- BaAu2PbTe4 (I222, No. 23): r²SCAN cell parameter a 7.475 Å, lattice parameter b 8.544 Å, unit cell dimension c 8.965 Å, mass density 7.244 g/cc, average nearest-neighbor distance ⟨dNN⟩ 2.782 Å
- reidite (zirconium(IV) silicate) (I41/a, No. 88), +1.6% biaxial strain in the (001) plane: HSE cell parameter a 4.804 Å, unit cell dimension c 10.34 Å, mass density 5.102 g/cc, average nearest-neighbor distance ⟨dNN⟩ 1.744 Å, shortest center-to-vertex distance in the Si coordination polyhedron 1.657 Å, longest Si bond length in the first coordination shell 1.657 Å; vs lab value: unstrained ZrSiO4 (I41/a): a = 4.776, c = 10.62 Å (diffraction); unstrained ZrSiO4 (scheelite type, I41/a): density 5.19 g/cm³
- ZrSn2S4Se2 (Cm, No. 8): r2SCAN+rVV10 cell parameter a 13.68 Å, lattice parameter b 3.719 Å, unit cell dimension c 8.970 Å, mass density 4.646 g/cc, average nearest-neighbor distance ⟨dNN⟩ 2.579 Å, lattice angle β of the conventional cell 105.5 deg
- V2CGe (P63/mmc), at 9 GPa: r²SCAN cell parameter a 2.957 Å, unit cell dimension c 11.89 Å, mass density 6.876 g/cc, average nearest-neighbor distance ⟨dNN⟩ 2.150 Å, shortest center-to-vertex distance in the Ge coordination polyhedron 2.558 Å, longest Ge bond length in the first coordination shell 2.558 Å; vs lab value: V2CGe (P63/mmc) at ambient pressure: a = 3.003 Å (powder, X-ray diffraction), density 6.49 g/cm³ (theoretical density from lattice parameters)
- CsK2BiF6 (R3): r²SCAN cell parameter a 6.741 Å, unit cell dimension c 16.55 Å, mass density 4.085 g/cc, average nearest-neighbor distance ⟨dNN⟩ 2.396 Å, shortest center-to-vertex distance in the K coordination polyhedron 2.595 Å, longest K bond length in the first coordination shell 2.713 Å
- BaSr2Sb2 (P-3m1, No. 164): GGA-PBEsol cell parameter a 5.634 Å, unit cell dimension c 7.092 Å, mass density 4.737 g/cc, average nearest-neighbor distance ⟨dNN⟩ 3.371 Å
- SrRu2O6 (P-31m, No. 162): r²SCAN cell parameter a 5.258 Å, unit cell dimension c 5.107 Å, mass density 5.239 g/cc, average nearest-neighbor distance ⟨dNN⟩ 1.996 Å, shortest center-to-vertex distance in the Sr coordination polyhedron 2.535 Å, longest Sr bond length in the first coordination shell 2.535 Å; vs lab value: a = 5.204, c = 5.234 Å (295 K, X-ray powder diffraction)
- Ti3RuCd2 (P4/mmm, No. 123): r²SCAN cell parameter a 3.072 Å, unit cell dimension c 10.99 Å, mass density 7.517 g/cc, average nearest-neighbor distance ⟨dNN⟩ 2.789 Å
- Na2CdSSe (Cm, No. 8): r²SCAN cell parameter a 7.701 Å, lattice parameter b 4.447 Å, unit cell dimension c 6.917 Å, mass density 3.778 g/cc, average nearest-neighbor distance ⟨dNN⟩ 2.689 Å, average distance between Se and its 7 nearest neighbours 2.969 Å
- SrBe2PAs (I4mm): r²SCAN cell parameter a 3.735 Å, unit cell dimension c 12.69 Å, mass density 3.967 g/cc, average nearest-neighbor distance ⟨dNN⟩ 2.452 Å
- Mn2OSe (P3m1, No. 156), at 1 GPa: r²SCAN cell parameter a 3.696 Å, unit cell dimension c 6.300 Å, mass density 4.564 g/cc, average nearest-neighbor distance ⟨dNN⟩ 2.166 Å, avg. 1NN shell distance (Mn site) 2.144 Å
- Cu2ZnSnSe3Te (Cm, No. 8): r²SCAN cell parameter a 8.232 Å, lattice parameter b 8.170 Å, unit cell dimension c 7.111 Å, mass density 5.742 g/cc, average nearest-neighbor distance ⟨dNN⟩ 2.462 Å, lattice angle β of the conventional cell 125.2 deg
- W4GeSi7 (Pmm2, No. 25): r²SCAN cell parameter a 3.226 Å, lattice parameter b 6.455 Å, unit cell dimension c 7.847 Å, mass density 10.21 g/cc, average nearest-neighbor distance ⟨dNN⟩ 2.586 Å
- CdZnSSe (P3m1, No. 156): HSE cell parameter a 4.093 Å, unit cell dimension c 20.12 Å, mass density 4.928 g/cc, average nearest-neighbor distance ⟨dNN⟩ 2.454 Å, shortest center-to-vertex distance in the Cd coordination polyhedron 2.527 Å, longest Cd bond length in the first coordination shell 2.656 Å
- AgPtCuAl (Pmmm): r²SCAN cell parameter a 3.582 Å, lattice parameter b 3.878 Å, unit cell dimension c 4.146 Å, mass density 11.35 g/cc, average nearest-neighbor distance ⟨dNN⟩ 2.639 Å
- AlGa3O4F4 (P-6m2, No. 187): GGA-PBEsol cell parameter a 6.411 Å, unit cell dimension c 3.841 Å, mass density 4.568 g/cc, average nearest-neighbor distance ⟨dNN⟩ 1.861 Å, average distance between Ga and its 5 nearest neighbours 1.889 Å
- Cd5Se3Te2 (Imm2, No. 44), -1.6% biaxial strain in the (010) plane: HSE cell parameter a 4.393 Å, lattice parameter b 22.66 Å, unit cell dimension c 6.202 Å, mass density 5.671 g/cc, average nearest-neighbor distance ⟨dNN⟩ 2.684 Å, shortest center-to-vertex distance in the Cd coordination polyhedron 2.652 Å
- α-NaFeO2-type SrHfN2 (R-3m), +2% biaxial strain in the (0001) plane: r²SCAN cell parameter a 3.403 Å, unit cell dimension c 17.57 Å, mass density 8.319 g/cc, average nearest-neighbor distance ⟨dNN⟩ 2.369 Å, shortest center-to-vertex distance in the Sr coordination polyhedron 2.650 Å, longest Sr bond length in the first coordination shell 2.650 Å; vs lab value: unstrained SrHfN2 (R-3m): a = 3.345, c = 17.678 Å (powder X-ray diffraction)
- In5As4Sb (I-4m2), +2.4% uniaxial strain along [001]: r²SCAN cell parameter a 4.354 Å, unit cell dimension c 31.66 Å, mass density 5.508 g/cc, average nearest-neighbor distance ⟨dNN⟩ 2.679 Å, shortest center-to-vertex distance in the Sb coordination polyhedron 2.800 Å, longest Sb bond length in the first coordination shell 2.800 Å
- Al3BP4 (Pmm2): HSE cell parameter a 3.665 Å, lattice parameter b 7.434 Å, unit cell dimension c 5.301 Å, mass density 2.479 g/cc, average nearest-neighbor distance ⟨dNN⟩ 2.182 Å
- ZnGaPO (Pca21): r²SCAN cell parameter a 6.087 Å, lattice parameter b 7.009 Å, unit cell dimension c 5.859 Å, mass density 4.839 g/cc, average nearest-neighbor distance ⟨dNN⟩ 2.060 Å, mean shortest distance from Ga to any other atom 1.932 Å
- Mg3Zn4Se7 (R3m): r²SCAN cell parameter a 4.083 Å, unit cell dimension c 70.38 Å, mass density 4.350 g/cc, average nearest-neighbor distance ⟨dNN⟩ 2.485 Å
- Pb2CdSn3S6 (C2/m): GGA-PBEsol cell parameter a 17.73 Å, lattice parameter b 4.089 Å, unit cell dimension c 8.169 Å, mass density 6.206 g/cc, average nearest-neighbor distance ⟨dNN⟩ 2.734 Å, lattice angle β of the conventional cell 103.7 deg
- Ti3In (Pm-3m): r²SCAN cell parameter a 4.154 Å, mass density 5.988 g/cc, average nearest-neighbor distance ⟨dNN⟩ 2.937 Å